Calculated properties

GGA-PBEsol predicts that IrNiCu2 [Pmm2] has a DOS near EF (about ±0.2 eV) of 1.214 states/eV per atom and a ⟨vF⟩ of 2.403 10⁵ m/s.
r2SCAN meta-GGA gives lanthanum lutetium oxide [No. 156] (remark: doubtful) an electron effective mass of 1.45 mₑ.
GGA-PBEsol gives Sn₂Pb₃Se₂Te₃ [No. 107] (+3% uniaxial strain along [110]) (remark: doubtful: the gap is so narrow that the bands may be inverted) a direction-averaged hole mass mh (harmonic mean) of 0.174 mₑ.
GGA-PBE gives strontium tin oxide [No. 127] an a-axis lattice constant of 5.745 Å, a c lattice constant of 4.180 Å, a volumetric mass density of 6.122 g/cc, an average nearest-neighbor distance of 2.190 Å, a shortest Sr–neighbor distance in the first coordination shell of 2.626 Å and a longest center-to-vertex distance in the Sr coordination polyhedron of 2.872 Å. Experiment gives SrSnO3 (perovskite, Pnma) a density of 6.434 g/cm³ (from unit-cell volume).
GFN1-xTB (tight binding) gives ordered Al₀.₂₅In₀.₅Ga₀.₂₅N [No. 8] an atomic volume of 14.8 Å^3/atom.
GGA-PBE predicts that an atomically thin sheet of TaZrHfSe₆ (+1.5% biaxial strain in its plane) has a computed electronic band gap of 0.00 eV.
ADP (force field) predicts that copper (at 9 GPa) has an enthalpy difference with respect to the hcp phase of -5.720 meV/atom.
GGA-PBEsol predicts that Cd₆S₃SeTe₂ [No. 156] (+1.5% uniaxial strain along [11-20]) has a mean transverse strain ε_trans of -0.564 %.
MACE-MPA-0 (machine-learned potential) gives rock-salt BaSe [Fm-3m] an atomic volume of 37.1 Å^3/atom. Experiment gives it a volume of 35.94 Å³/atom (diffraction).
r²SCAN+SOC gives Nb₂Ta₂TiN₅ [No. 12] (+1% biaxial strain in the (010) plane) a DOS near EF (about ±0.2 eV) of 0.339 states/eV per atom.
revTPSS gives ordered Ba₀.₅Ca₀.₅TiO₃ [No. 99] (remark: doubtful: it includes the strain energy of another functional's geometry) a formation energy of -3.12 eV per atom.
GGA-PBE predicts that TiSi₇C₈ [No. 156] (-1.5% biaxial strain in the (0001) plane) has a computed lowest direct band-gap energy E_dir of 1.447 eV.
DFT-LDA gives MnBaSb₂ [No. 139] a largest single-site spin moment (m_max) of 3.409 μB. In the lab, MnBaSb2 (I4/mmm) shows an ordered moment of 3.95 μB (for Mn, at 4 K, by neutron diffraction, on a single crystal).
HSE06 hybrid DFT gives an atomically thin sheet of VTaS₂Se₂ (on the lattice of TaNbS2Se2) (remark: doubtful: this k-mesh is coarse for a metal) an E_vac − EF of 5.59 eV.
r2SCAN meta-GGA predicts that Mn3TeO6 [R-3] (-0.75% biaxial strain in the (11-20) plane) (remark: not the ground state) has an atomic volume of 12.0 Å^3/atom. In the lab, unstrained Mn3TeO6 (R-3) shows a volume of 12.11 Å³/atom (293 K, diffraction).
AM05 gives ZnIn2O4 [I4/mmm] (remark: doubtful: it includes the strain energy of another functional's geometry) a formation energy of -1.09 eV per atom.
GFN1-xTB (tight binding) predicts that Ge₄SnC₃ [No. 156] (+1.5% biaxial strain in the (0001) plane) has a DOS near EF (about ±0.2 eV) of 0.135 states/eV per atom, an E(ε) − E(0) of 4.537 meV/atom and an average in-plane normal stress (+ tensile, − compressive) of 2.987 GPa.
PET-OMat-S (machine-learned potential) gives InAgAsCl [No. 24] a K0 of 12 GPa.
PET-OMAD-S (machine-learned potential) gives Nb₂CN [No. 123] (+1% biaxial strain in the (001) plane) an atomic volume of 10.9 Å^3/atom.
GGA-PBEsol gives Al₂CoIr [No. 225] a frequency of the lowest Γ-point optical mode (negative values denote imaginary frequencies) of 202.8 cm⁻¹.
GGA-PBE predicts that an atomically thin sheet of WTaS₄ (+2.25% uniaxial strain in its plane, at right angles to a shortest lattice vector, other dimensions held) has an E_vac − EF of 5.84 eV.
optB88-vdW predicts that ordered In₀.₅Ga₀.₅P₀.₇₅As₀.₂₅ [No. 160] (remark: doubtful: it includes the strain energy of another functional's geometry) has a formation energy of -0.26 eV per atom.
GGA-PBE gives ordered Hf₀.₅Ti₀.₅Sb₀.₅P₀.₅ [No. 164] (P3m1 order with 10% unlike pairs) an atomic volume of 19.4 Å^3/atom.
GGA-PBEsol predicts that Ag₂Mg [No. 227] (on the lattice of MgCu2) has a DOS near EF (about ±0.2 eV) of 0.423 states/eV per atom.
GGA-PBEsol predicts that CoNiGeSi [Pm] (+6.75% shear strain between [001] and [010]) has an average nearest-neighbor distance of 2.277 Å, a shortest Si–neighbor distance in the first coordination shell of 2.241 Å and a longest center-to-vertex distance in the Si coordination polyhedron of 2.869 Å.
GGA-PBEsol predicts that Cu2MnGaSe4 [I-4] (-0.8% biaxial strain in the (001) plane) has a DOS near EF (about ±0.2 eV) of 0.335 states/eV per atom, a spin polarization near the Fermi level of 99.28 % and a largest single-site spin moment (m_max) of 4.040 μB.
GGA-PBEsol predicts that rock-salt caesium hydride [No. 225] has an atomic volume of 30.5 Å^3/atom. Measurements on it find a volume of 32.40 Å³/atom (diffraction).
HSE06 hybrid DFT predicts that zirconium(IV) iodide [No. 13] (+2.4% uniaxial strain along [100], other dimensions held) has a computed electronic band gap of 2.61 eV.
DFT-LDA gives SnGe3Te4 [Pm] (+1% biaxial strain in the (001) plane) a computed electronic band gap of 0.00 eV.
LAK gives Sn₂FeNaO₆ [No. 15] (+1.6% biaxial strain in the (001) plane) (remark: not the ground state) a computed electronic band gap of 1.88 eV.
r2SCAN meta-GGA predicts that Heusler MnCo₂Sb has a ⟨vF⟩ of 8.211 10⁵ m/s, a Voigt–Reuss–Hill shear modulus of 88.39 GPa, a Hill-averaged Young's modulus of 228.0 GPa, a C11 of 261.8 GPa, a C12 of 140.3 GPa and a C44 of 113.6 GPa.
AM05 gives MgAs₂TiS₆ [No. 146] (remark: doubtful: it includes the strain energy of another functional's geometry) a formation energy of -0.64 eV per atom.